- Ru4CoNi3 (space group Imm2): GGA-PBEsol mean density of states in a window of roughly ±0.2 eV centred on E_F 1.170 states/eV per atom, DOS spin polarization near E_F -3.40 %, maximum site-projected spin moment 1.011 Bohr magnetons
- orthorhombic Fe2Pt3Al (space group Cmmm), ferromagnetic: GGA-PBEsol mean atomic volume 13.7 Å3/atom
- trigonal In2PAs (space group P3m1): r²SCAN ρ_calc 6.272 g/cm^3, mean NN distance 2.793 Å, lattice parameter a 3.924 Å, length of lattice vector c 26.65 Å
- Ag3Bi2 (space group C2/m): HSE06 calculated band gap 0.00 eV
- trigonal Ta2TiSiC4 (space group P3m1): N12 mean density of states in a window of roughly ±0.2 eV centred on E_F 0.481 states/eV per atom
- monoclinic K2PbCl4 (space group C2/m): GGA-PBEsol electron effective mass m* 0.75 m_0
- NpAsTe (space group P4/nmm): GGA-PBEsol mean atomic volume 23.7 Å3/atom
- tetragonal TiCoAg (space group I4mm), 7.5 GPa: HSE06 mean density of states in a window of roughly ±0.2 eV centred on E_F 0.102 states/eV per atom
- WP2 (space group Cmc21), +6.75% shear strain between [001] and [100]: PBEsol+SOC mean density of states in a window of roughly ±0.2 eV centred on E_F 0.184 states/eV per atom
- monoclinic Ta2MoS5Se (space group Cm): HSE06+D3(BJ) mean atomic volume 17.9 Å3/atom
- CaH2 (space group Fm-3m): LDA mean atomic volume 12.4 Å3/atom [observed: CaH2 (Pnma): volume 12.25 Å³/atom (150 K, diffraction)]
- orthorhombic ZnIn2SnSb4 (space group Fmm2): GGA-PBEsol calculated band gap 0.00 eV